Compound & Space group & Case & Method & Remark & Magnetic moment [μB/atom] & expt. \\
\hline
Zr5VN6 & C2/m & - & r²SCAN & - & 0.17 & - \\
double perovskite Ba$_2$NiMoO$_6$ & - & at 4.5 gigapascals & LAK & - & 0.20 & - \\
cubic BaFeO$_3$ & - & - & PBEsol & - & 0.70 & saturation moment per atom 0.7 μB (cubic perovskite, powder, in a saturating field, magnetisation) \\
LiCaMnF6 & Cc & - & PBE+U & - & 0.44 & - \\
tetragonal Li$_2$FeTe$_2$ & P$\bar{4}$m2 & - & HSE03 & not the ground state & 0.80 & - \\
CoMnSb & I-4m2 & - & WC & not the ground state & 0.00 & CoMnSb (Fm-3m superstructure of C1b): saturation moment per atom 1.27 μB (stoichiometric bulk sample) \\
tetragonal CuCo$_7$ & P4/mmm & biaxially strained by -1% in the (001) plane & PBE & - & 1.41 & - \\
rhombohedral RbVAs$_2$O$_8$ & R$\bar{3}$ & - & r²SCAN & - & 0.00 & - \\
rock-salt VN & Fm-3m & on the lattice of VC & PW91 & - & 0.00 & - \\
cubic LaCoO$_3$ & Pm$\bar{3}$m & - & PBEsol & doubtful & 0.29 & LaCoO3 (phase not stated): saturation moment per atom 0.14 μB (epitaxial film under tensile strain) \\
Cu2CoSnS4 & I-42m & - & SCAN & not the ground state & 0.36 & - \\
monoclinic VNbAs$_2$Cl$_2$ & P2/m & - & HSE06 & - & 0.00 & - \\